Calculated properties

KScTe2 (R-3m) was studied in PET-MAD-S 1.6 (machine-learned potential), where its elastic constant C44 equals 27.65 GPa, its Poisson's ratio (Hill average) equals 0.118, its longitudinal speed of sound in a polycrystal equals 3.586 km/s, its transverse speed of sound in a polycrystal equals 2.360 km/s and its elastic Debye temperature equals 241.2 K.
rock-salt MgS (Fm-3m) (+3% uniaxial strain along [001]) was studied in revPBE+D3(BJ), where its volume equals 17 Å³ per atom. As measured, unstrained MgS (Fm-3m) has a volume of 17.61 Å³/atom (diffraction).
Within GGA-PBEsol, ZnGeN2 (R-3m) (+2.4% biaxial strain in the (0001) plane, other dimensions held) is found to have a calculated smallest direct gap of 0.884 eV. As measured, unstrained ZnGeN2 (Pna21) has a band gap of 3.4 eV (direct).
Within LDA, ordered Hf0.5Zr0.5C (I4_1/amd) is found to have a density of states within about 0.2 eV of the Fermi level of 0.144 states/eV per atom.